Q: What does DFT-r2SCAN give for Sr3Si2As4 (C2/c)?
A: The lattice thermal conductivity in its best direction at 300 K by the Boltzmann equation in r2SCAN is 3.83 W/(m K) and the rise in the lattice thermal conductivity in r2SCAN at 300 K with one isotope of each element is 0.5 %.

Task: estimate the r2SCAN's bands fitted to HSE06's (with spin-orbit coupling) result for IrTe6I3 (R-3c) (temperature: 600, bands: hse06, carriers: holes, doping: 19).
Answer: band gap of the bands used, in HSE06 with spin-orbit coupling 1.05 eV

Task: estimate the DFT-r2SCAN result for SnAuMg4 (Pnma).
Answer: shear modulus 21 GPa and Young's modulus 56 GPa

Task: estimate the DFT-r2SCAN result for C4N6 (Cmce).
Answer: volume 14.7 Å³ per atom
Measurements on it find a volume of 14.21 Å³/atom (150 K, diffraction).

Task: estimate the optB86b-vdW result for paraguanajuatite (bismuth selenide).
Answer: exfoliation energy 22.4 meV/Å²

Task: estimate the r2SCAN+rVV10 result for the W2Si(101) surface (I4/mcm).
Answer: work function 4.40 eV

Q: What does DFT-r2SCAN give for AuGeTe (P213)?
A: The root-mean-square Fermi velocity is 5.11 10⁵ m/s, the plasma frequency along a is 3.56 eV, the plasma frequency along b is 3.56 eV and the plasma frequency along c is 3.56 eV.

Task: estimate the HSE06+D3 result for AuSCl (P-1).
Answer: calculated band gap 1.12 eV

Q: What does DFT-r2SCAN give for Sc4Se3S (R-3m)?
A: The formation energy is -1.89 eV per atom.

Q: What does Meep, on r2SCAN give for Cd3K2GeAs4 (Cm)?
A: The contrast of the mask's dense lines is 92.7 % and the mask's difference in best focus between two pitches is 12.3 nm.

Q: What does DFT-r2SCAN give for Zn2TeSe (I-42d)?
A: The bulk modulus is 57 GPa.

Q: What does DFT-r2SCAN give for Al4NiBa (Pmma)?
A: The density is 4.06 g/cm³, the energy above competing phases is 23 meV/atom, the cohesive energy is 3.92 eV/atom and the states at Fermi level is 0.30 per eV per atom.